Sr<sub>2</sub>GaTaO<sub>6</sub> (strontium gallium tantalate) (I4/m, tetragonal) was studied in PBE, where its calculated band gap equals 4.1 eV.

an ordered Sc<sub>0.5</sub>In<sub>0.5</sub>N(010) slab (C2/m, monoclinic) (8.2 Å thick film) was studied in LDA, where its calculated band gap equals 0.0 eV.

Within WC, GaScO<sub>3</sub> (Cm, monoclinic) is found to have a calculated band gap of 2.8 eV.

Within PBE0@PBE, an ordered Hf<sub>0.5</sub>Zr<sub>0.5</sub>O<sub>2</sub>(010) slab (P2<sub>1</sub>/m, monoclinic) (7.1 Å thick film) is found to have a calculated band gap of 6.3 eV.

MgCdZn2O4 (P3m1) was studied in HSE06@PBE, where its calculated band gap equals 2.0 eV.

ordered Hf<sub>0.75</sub>Ti<sub>0.25</sub>O<sub>2</sub> (Immm, orthorhombic) was studied in optB88-vdW, where its calculated band gap equals 2.6 eV.

Experimentally, bulk ZnSe (zincblende, F-43m) has a band gap of 2.7 eV (298 K). Within PBE, the (110) facet of ZnSe (zinc monoselenide) (10.0 Å thick film) is found to have a calculated band gap of 1.7 eV.

Within PBE+D3(BJ), a sheet of ZrSn2S6 (C2/m) (1 layer) is found to have a calculated band gap of 1.0 eV.

Within r²SCAN, a vacancy-ordered double perovskite dipotassium hexabromoplatinate(111) slab (18.3 Å thick film) is found to have a calculated band gap of 1.5 eV.

PdCuSn<sub>2</sub> (R3, rhombohedral) was studied in WC, where its calculated band gap equals 0.0 eV.

a Cd<sub>3</sub>SeTe<sub>2</sub>(11-20) slab (P3m1, trigonal) (6.9 Å thick film) was studied in HSE06@PBE, where its calculated band gap equals 2.1 eV.

In experiments on bulk AgCl (Fm-3m), the band gap is 3.25 eV (indirect). The (001) surface of rock-salt AgCl (Fm-3m) (10.9 Å film) was studied in PBEsol, where its calculated band gap equals 1.0 eV.

In the lab, bulk Cd0.5Zn0.5Se (alloy, F-43m) shows a band gap of 2.1 eV (experimental value quoted from Adachi's 2009 compilation). an ordered Cd<sub>0.5</sub>Zn<sub>0.5</sub>Se(11-20) slab (R3m, rhombohedral) (12.6 Å thick film) was studied in HSE06@PBE, where its calculated band gap equals 2.1 eV.

Experiment gives bulk InGaO3 (β-Ga2O3 type, C2/m) a band gap of 3.3 eV (approximate). The (100) surface of monoclinic InGaO3 (C2/m) (19.4 Å film) was studied in HSE06@PBE (remark: doubtful: differences from other cells or methods may come from unequal k-meshes, smearings or other settings), where its calculated band gap equals 3.1 eV.

Within PBEsol, Ni<sub>6</sub>CuIn<sub>2</sub>Au<sub>3</sub> (Pmm2, orthorhombic) is found to have a calculated band gap of 0.0 eV.

Within PBEsol, SnPt<sub>2</sub>S<sub>6</sub> (P-31m, trigonal) is found to have a calculated band gap of 1.2 eV.

Within r²SCAN, the (110) surface of TiVSi4 (F222) (8.1 Å film) is found to have a calculated band gap of 0.0 eV.

A sheet of InGaS2 (P63mc) (3 layers) was studied in LDA, where its calculated band gap equals 1.0 eV.

a Zr<sub>3</sub>C<sub>2</sub>N(10-10) slab (P6<sub>3</sub>22, hexagonal) (9.7 Å thick film) was studied in LDA, where its calculated band gap equals 0.0 eV.

In the lab, bulk ZnF2 (P42/mnm) shows a band gap of 7.0 eV. Within PBE, the (110) surface of rutile ZnF2 (P42/mnm) (6.7 Å film) is found to have a calculated band gap of 3.4 eV.

a Fe<sub>2</sub>CoNi(110) slab (P4/mmm, tetragonal) (8.2 Å thick film) was studied in PBEsol, where its calculated band gap equals 0.0 eV.

A (010) slab of Hg<sub>2</sub>ZnTe<sub>3</sub> (~13 Å thick ({110} of the parent cubic lattice), outermost Te replaced by Se) was studied in LDA, where its calculated band gap equals 0.4 eV.

The (001) surface of ReSTe (F-43m) (10.0 Å film) was studied in WC, where its calculated band gap equals 0.0 eV.

Cs<sub>2</sub>Pd<sub>3</sub>Se<sub>4</sub> (Fmmm, orthorhombic) was studied in rev-vdW-DF2, where its calculated band gap equals 0.9 eV.

Tl<sub>3</sub>AsSeS<sub>2</sub> (Cm, monoclinic) was studied in r²SCAN, where its calculated band gap equals 1.3 eV.

Within PBE, the (001) surface of Ni2AuSn (Cmcm) (4.3 Å film) is found to have a calculated band gap of 0.0 eV.

Experimentally, bulk AgInS2 (Pna21) has a band gap of 1.98 eV (300 K, polarized electroreflectance). Within SCAN, the (010) facet of AgInS<sub>2</sub> (silver indium disulfide) (Pna2<sub>1</sub>, orthorhombic) (16.3 Å thick film) is found to have a calculated band gap of 1.3 eV.

A two-dimensional crystal of HfPtSe<sub>4</sub> was studied in PBE0@PBE, where its calculated band gap equals 2.2 eV.

Experiment gives bulk Pb4SnSe4Te (alloy, Fm-3m) a band gap of 0.14 eV (300 K, handbook value). a Pb<sub>4</sub>SnSe<sub>4</sub>Te(11-20) slab (R3m, rhombohedral) (6.5 Å thick film) was studied in PBE, where its calculated band gap equals 0.4 eV.

Li12Cl9I2Br (C2/m) was studied in LDA, where its calculated band gap equals 3.9 eV.

MnP2SnS6 (C2) was studied in r²SCAN+rVV10, where its calculated band gap equals 1.4 eV.

LiAlS<sub>2</sub> (lithium aluminum disulfide) (R3m, rhombohedral) was studied in HSE06, where its calculated band gap equals 2.7 eV.